Computed values

DFT-PBEsol gives a neutral vacant Nb site in ilmenite LiNbO$_3$ (supercell of 40 atoms) a mean radial shift ⟨Δr⟩ of the defect's first neighbours (negative if inward) of 0.334 angstrom and a largest atomic shift in the host crystal of 0.543 angstrom.
Stillinger-Weber (force field) gives Cd3Zn3Se3TeS2 (Cm) a V/N of 25.0 Å^3/atom.
DFT-PBE predicts that a neutral vacant O site (next to 2 Ru) in tetragonal O$_6$RuSr$_2$Ti (#123) (supercell of 30 atoms) has a density of states within about 0.4 eV of the Fermi energy of 0.523 states/eV per atom.
SevenNet-l3i5 (machine-learned potential) gives the (1 1 0) face of anatase (O$_2$Ti) (6.7-Å-thick slab) a surface energy per unit area of 1.20 J/m^2. In experiments on O2Ti (anatase, I41/amd), the mean surface energy is 0.7 J/m².
DFT-PBE gives rhombohedral AsCdIZn(11-20) (#160) (6.6-Å-thick slab) an electron affinity of 3.63 eV.
DFT-PBEsol predicts that Pb at the In position in hexagonal InNTi$_2$ (#194) (1/8 substitution) has a lattice constant a of 3.060 angstrom, a c-axis lattice parameter of 13.88 angstrom, an avg. dopant–NN distance (12 neighbors) of 3.010 angstrom and a change in cell volume per atom of 0.461 %.
DFT-PBE gives fcc Ir a bulk modulus B$_0$ of 351 GPa. Measurements on it find a bulk modulus of 339 GPa (fcc, high-pressure powder XRD).
vdW-DF-cx predicts that B1 MgO has a V/N of 9.7 Å^3/atom. Experiment gives it a volume of 9.35 Å³/atom (300 K, diffraction).
DFT-HSE06 gives the (11-20) surface of InAlPAs (R3m) (8.1 Å film) an electron affinity of 3.79 eV.
DFT-r2SCAN predicts that Pb at the Y position in monoclinic AlIn$_2$N$_4$Y (#6) (1/4 substitution) (remark: doubtful: it includes the strain energy of another functional's geometry) has an energy of substitution of 5.27 eV.
DFT-PBE gives fct CoPt(1 1 0) (7.6-Å-thick slab) a work function of 5.06 eV.
DFT-PBEsol gives the (010) surface of cerussite (PbCO3) (Pnma) (10.3 Å film) a surface energy per unit area of 0.37 J/m^2.
r2SCAN+rVV10 gives monoclinic GeI$_2$LaY (#10) an orientationally averaged effective hole mass (harmonic average) of 0.667 m_e, a Voigt–Reuss–Hill shear modulus of 15.48 GPa, a Young's modulus (Voigt–Reuss–Hill average) of 38.75 GPa, a maximum phonon frequency at Γ (simulation cell) of 196.6 cm-1 and a ν (Hill average) of 0.252.
optB86b-vdW predicts that a freestanding sheet of trigonal Ga$_2$SeTe (#164) (3L) has a calculated direct band gap of 0.852 eV. Experiment gives GaTe0.5Se0.5 (alloy, monoclinic, C2/m) a band gap of 1.8 eV (nanostructure, photoluminescence).
LAK gives a neutral Sr-on-Ta antisite in double perovskite Sr2AlTaO6 (Fm-3m) (40-atom cell, from the pure elements) (remark: doubtful: it includes the strain energy of another functional's geometry) a formation enthalpy of 12.04 eV.
RPBE gives Cl substituting for O (next to 1 Nb and 1 Ti) in Ba2TiNbO6 (P4/mmm) (16.7% Cl) a density of states within about 0.4 eV of the Fermi energy of 0.340 states/eV per atom.